Computed values

When lanthanum nickel indium germanide (La2Ni4InGe3) (P-4m2, tetragonal) is calculated with r2SCAN, the formation enthalpy is -0.62 eV atom⁻¹.

We ran r2SCAN on strontium silver oxide (Sr3Ag2O5) (Immm, orthorhombic) and found that its V/N is 15.3 Å³ per atom.

When Zr2TiPd4As4 (Pm) is calculated with r2SCAN, the Zr 4d partial density of states at the Fermi level per eV per Zr atom is 0.22, the Ti 3d partial density of states at the Fermi level per eV per Ti atom is 0.47, the Pd 4d partial density of states at the Fermi level per eV per Pd atom is 0.083, the As 4s partial density of states at the Fermi level per eV per As atom is 0.005 and the As 4p partial density of states at the Fermi level per eV per As atom is 0.077.

We ran r2SCAN on NiPdPtSn intermetallic (P4/nmm, tetragonal) and found that its Pd quadrupolar coupling constant C_Q (absolute value) is 74.8 MHz, its maximum palladium nuclear quadrupole resonance (NQR) frequency is 22.4 MHz, its EFG V_zz (Sn) is -1.32 ×10²¹ V/m² and its asymmetry parameter of the electric field gradient at Sn is 0.00.

When bismuth copper oxide (Bi2CuO4) (I4cm, tetragonal) is calculated with HSE06, the maximum absolute site-projected moment within Cu spheres is 0.70 μB. Experiment gives Bi2CuO4 (P4/ncc) an ordered moment of 0.85 μB (for Cu, by neutron diffraction).

We ran r2SCAN on CaLa2Co4Ga2 intermetallic (C2/m, monoclinic) and found that its free-carrier plasma frequency is 2.61 eV, its square root of the mean-square Fermi velocity is 3.41 ×10⁵ m/s, its bulk resistivity × electron mean free path is 28.5 ×10⁻¹⁶ Ω m², its plasma frequency along the direction where it is lowest is 1.86 eV, its maximum Drude plasma frequency is 3.34 eV and its product of resistivity and electron mean free path along the most favourable axis is 17.8 ×10⁻¹⁶ Ω m².

We ran r2SCAN on sodium silicide (NaSi6) (Cmcm, orthorhombic) and found that its Si 3p partial density of states at the Fermi level per eV per Si atom is 0.17.

We ran r2SCAN+rVV10 on C6H12Ga4O18P6 (P-1, triclinic) and found that its elastic constant C44 is 21.9 GPa, its elastic constant C55 is 29.2 GPa, its elastic constant C66 is 23.6 GPa, its elastic constant C14 is -2.0 GPa, its elastic constant C15 is 5.2 GPa and its elastic constant C16 is 2.4 GPa.

We ran r2SCAN+rVV10 on Bi2 Cl1 S4 Y1 (C2/m, monoclinic) and found that its valence band DOS mass is 1.1 mₑ, its N_v at 300 K is 3e+19 per cm³ and its splitting of the top two valence bands is 0.07 eV.

We ran r2SCAN on Sc3Rh5 (Cmmm) and found that its interband contribution to ε_2 at 0.5 eV is 98, its interband contribution to ε_2 at 0.75 eV is 53, its interband contribution to ε_2 at 1 eV is 38, its interband contribution to ε_2 at 1.25 eV is 30, its interband contribution to ε_2 at 1.5 eV is 24 and its interband contribution to ε_2 at 2 eV is 20.

When rubidium silver uranium sulfide (Rb4AgU3S8) (R-3m, rhombohedral) is calculated with r2SCAN+rVV10, the local magnetic moment on U is 2.16 μB.

When Ti5Nb5Mo2 intermetallic (C2/m, monoclinic) is calculated with r2SCAN, the Ti 3d partial density of states at the Fermi level per eV per Ti atom is 1.38, the Nb 4d partial density of states at the Fermi level per eV per Nb atom is 0.92 and the Mo 4d partial density of states at the Fermi level per eV per Mo atom is 0.71.